First-principles data

SiGe4 (R-3m) (+1% biaxial strain in the (11-20) plane) was studied in Tersoff (force field), where its volume per atom equals 22.4 Å3/atom. Sr₂Ir₄CuSb₃ (P4̄m2) was studied in SevenNet-l3i5 (machine-learned potential), where its volume per atom equals 21.2 Å3/atom. KAgGe₂H₆ (Pm) was studied in vdW-DF3-opt2 (remark: doubtful: it relaxed to a cell whose proportions differ from the given one's by over 8%), where its volume per atom equals 16.6 Å3/atom. In experiments on unstrained TaN (P-62m), the volume is 11.34 Å³/atom (diffraction). Within PBEsol, ε-tantalum nitride (P6̄2m) (ε_[11̄00] = +2%, uniaxial) is found to have a volume per atom of 11.4 Å3/atom.